Calculated properties

When In5Ga3Se5S3 [Pm] (+2% biaxial strain in the (001) plane) is calculated with HSE06@PBE, the calculated smallest valence-to-conduction band gap at the same k-point is 0.979 eV. We ran GGA-PBE on VHfBa₂O₆ [P4/mmm] and found that its heat of formation is -3.02 eV per atom. We ran GGA-PBE on PtSr₂TeO₆ [I4/m] and found that its heat of formation is -1.66 eV per atom. We ran PET-OMAD-S (machine-learned potential) on ZrHfSi₂O₈ [C222] and found that its lowest Γ-point phonon frequency excluding acoustic modes (imaginary reported as negative) is 102.7 cm-1. We ran GFN1-xTB (tight binding) on Al₂InP₃ [P3m1] (under 4 GPa) and found that its volume per atom is 21.9 A^3/atom. We ran LDA on strontium hydride fluoride (SrHF) [F4̄3m] (remark: doubtful) and found that its average electron effective mass is 2.75 m0. When FeB-type titanium monosilicide [Pnma] (under 10 GPa) is calculated with SevenNet-0 (machine-learned potential), the volume per atom is 14.0 A^3/atom. We ran GGA-PBE on Cs2CoP2 [Cmcm] and found that its volume per atom is 31.0 A^3/atom. We ran GGA-PBEsol on Ag₂AuPd [Pmm2] and found that its heat of formation is -0.07 eV per atom. When Ir₅Ce [P6/mmm] (under 20 GPa) is calculated with LAK, the average DOS within approximately ±0.2 eV of the Fermi level is 1.035 states/eV per atom. We ran MACE-MPA-0 (machine-learned potential) on Al₂NiTa [I4̄m2] and found that its volume per atom is 14.8 A^3/atom. We ran GGA-PBEsol on fluorite-type cobalt disilicide (uniaxial strain ε = -3% along [111]) and found that its average DOS within approximately ±0.2 eV of the Fermi level is 0.337 states/eV per atom, its mean carrier speed at the Fermi energy is 7.436 10⁵ m/s and its uniaxial tensile stress (negative in compression) is -8.165 GPa. We ran GGA-PBE on ψ-In₂Au₃ (+1% strain along [112̄0], no Poisson relaxation) and found that its average DOS within approximately ±0.2 eV of the Fermi level is 0.298 states/eV per atom, its strain energy per atom is 0.596 meV/atom and its uniaxial tensile stress (negative in compression) is 0.897 GPa. When CrCsP₂Se₇ [C2] is calculated with HSEsol, the calculated energy gap is 2.06 eV. We ran GLLB-SC on MoWS₂Se₂ [P3m1] ((0001) biaxial strain, ε = +1%) and found that its directional harmonic mean hole mass ⟨1/mh*⟩⁻¹ is 0.725 m0. We ran SevenNet-l3i5 (machine-learned potential) on ordered Si₀.₅Ge₀.₅ [P6₃/mmc] and found that its G_VRH is 22.36 GPa, its Young's modulus (Voigt–Reuss–Hill average) is 61.84 GPa and its relative total energy (P3m1 phase taken as zero) is 247.1 meV/atom. When Ag2CuAl [P4/mmm] (at 4 GPa) is calculated with MACE-MPA-0 (machine-learned potential), the volume per atom is 15.0 A^3/atom. When clausthalite (lead monoselenide) is calculated with r²SCAN, the volume per atom is 29.4 A^3/atom. Experimentally, it has a volume of 28.67 Å³/atom (298 K, diffraction). We ran SevenNet-0 (machine-learned potential) on Hf₂LaKO₆ [Pmm2] and found that its bulk modulus B0 is 144 GPa. We ran r2SCAN+rVV10 on InBNP [P3m1] and found that its average DOS within approximately ±0.2 eV of the Fermi level is 0.182 states/eV per atom and its mean carrier speed at the Fermi energy is 10.68 10⁵ m/s. When RuTaBa₂O₆ [P4/mmm] is calculated with GGA-PBEsol, the heat of formation is -2.58 eV per atom. When ReMoS3Se [P3m1] (at 6 GPa) is calculated with PBE+D3(BJ), the unit-cell edge length a is 3.122 Å, the cell parameter along the c axis is 11.56 Å, the density is 7.781 g/cm3, the mean nearest-neighbour (NN) spacing is 2.402 Å and the ⟨d⟩ from the Re site to its 6 NNs is 2.386 Å. We ran revPBE+D3(BJ) on ordered Ga₀.₅Al₀.₅N [P3m1] ((0001) plane strained biaxially by +2.4%, remaining dimensions unchanged) and found that its calculated energy gap is 2.59 eV. We ran r2SCAN+rVV10 on Re₂O₄Cl₅ [P1] ((001) biaxial strain, ε = +0.75%) and found that its largest Cl–ligand distance in the first coordination shell is 2.303 Å and its strain along the (001) plane normal is -0.525 %. When SrCu2O3 [Cmmm] (at 1.5 GPa) is calculated with GGA-PBEsol, the average DOS within approximately ±0.2 eV of the Fermi level is 0.306 states/eV per atom. We ran GGA-PBE on NbHf₅CN₅ [P3m1] and found that its average DOS within approximately ±0.4 eV of the Fermi level is 0.302 states/eV per atom. We ran PET-OMAD-S (machine-learned potential) on rock-salt stannous sulfide and found that its polycrystalline longitudinal sound velocity is 4.239 km/s, its polycrystalline transverse sound velocity is 2.175 km/s and its Debye temperature from elastic constants is 252.7 K. Experimentally, SnS (Pnma) has a longitudinal speed of sound of 3715 m/s (ultrasonic pulse echo), a transverse speed of sound of 1701 m/s, or 1.701 km/s (ultrasonic pulse echo) and a Debye temperature of 190 K (effective lattice temperature seen by Sn, high-temperature region, 119Sn Mössbauer recoil-free fraction). We ran MS2 on Sn2Ge3Si3 [P3m1] (remark: doubtful: it includes the strain energy of another functional's geometry) and found that its heat of formation is 0.13 eV per atom. We ran GGA-PBEsol on Pb2ZrTiO6 [P4mm] (+2.4% biaxial strain in the (001) plane, other dimensions held) and found that its lowest Γ-point phonon frequency excluding acoustic modes (imaginary reported as negative) is -136.3 cm-1. When Ti₂ZrHfN₄ [Pmmm] ((010) biaxial strain, ε = -0.8%) is calculated with GGA-PBE, the average DOS within approximately ±0.2 eV of the Fermi level is 0.416 states/eV per atom, the strain energy per atom is 2.767 meV/atom and the average in-plane stress (σxx + σyy)/2 (tensile > 0) is -5.045 GPa. When Cu4In3GaO8 [P2/m] is calculated with MACE-MPA-0 (machine-learned potential) (remark: without LO-TO splitting), the highest Γ-point phonon frequency is 650 cm-1. We ran HSE06@PBE on BaSrHf2O6 [P4/mmm] (at 3 GPa) and found that its calculated smallest valence-to-conduction band gap at the same k-point is 5.699 eV.